Calculated properties

compound & space group & case & theory & remark & theoretical band gap [eV] & experiment \\
\hline
WZ AlAs & - & - & GW (G0W0 from PBE) & - & 2.37 & AlAs (cubic, F-43m): band gap = 2.16 eV (indirect) \\
tetragonal TiCaO$_{3}$ & I4/mcm, #140 & - & PBE+U & - & 2.85 & TiCaO3 (perovskite, Pnma): band gap = 3.5 eV (approximate) \\
FeSi-type RuSi & P213 & - & r²SCAN+rVV10 & - & 0.30 & band gap = 0.26 eV (electrical transport) \\
SiO$_{2}$ & P6$_{2}$22, #180 & - & HSE06 & - & 7.25 & SiO2 (phase not stated): band gap = 9.0 eV (300 K) \\
WVSe$_{4}$ & P$\bar{6}$m2, #187 & using the TaWSe$_{4}$ cell parameters & LDA & - & 0.00 & - \\
HfZrTi2O8 & Cm & - & HSE06 & doubtful: the cell may not be fully relaxed & 3.64 & - \\
GaN & P6$_{3}$/mmc, #194 & using the AlN cell parameters & B3LYP & - & 3.60 & unstrained GaN (wurtzite, P63mc): band gap = 3.3 eV \\
ordered InTe$_{0.5}$Se$_{0.25}$S$_{0.25}$ & - & ultrathin sheet, uniaxial strain ε$_{xx}$ = +1.5%, x ∥ shortest lattice vector & LDA & - & 0.82 & - \\
SnMgO$_{2}$ & P4mm, #99 & - & PBE0@PBE & - & 3.16 & - \\
Hf$_{3}$S$_{4}$Se$_{2}$ & P$\bar{3}$m1, #164 & - & HSEsol & - & 0.72 & - \\
NbNO & I4$_{1}$md, #109 & - & GW (G0W0 from PBEsol) & - & 1.89 & NbNO (P21/c): optical gap = 2.1 eV (at an unstated temperature, on a film) \\
TiCuLi$_{2}$NaSe$_{4}$ & P$\bar{4}$2m, #111 & pressurized to 4 GPa & HSE06 & - & 2.55 & - \\
zinc-blende CdTe & F-43m & - & r²SCAN & - & 1.16 & band gap = 1.45 eV (cubic) \\
SnCs$_{4}$O$_{4}$ & P$\bar{1}$, #2 & using the Rb$_{4}$SnO$_{4}$ cell parameters & HSE06@PBE & - & 4.32 & - \\
ordered Mg$_{0.5}$Zn$_{0.5}$S$_{0.25}$Te$_{0.75}$ & Pm, #6 & (001) biaxial strain, ε = +1.6% & HSE06@PBE & - & 1.35 & - \\
Sn$_{3}$S$_{4}$Se$_{2}$ & - & ultrathin sheet & HSE06@PBE & - & 1.76 & - \\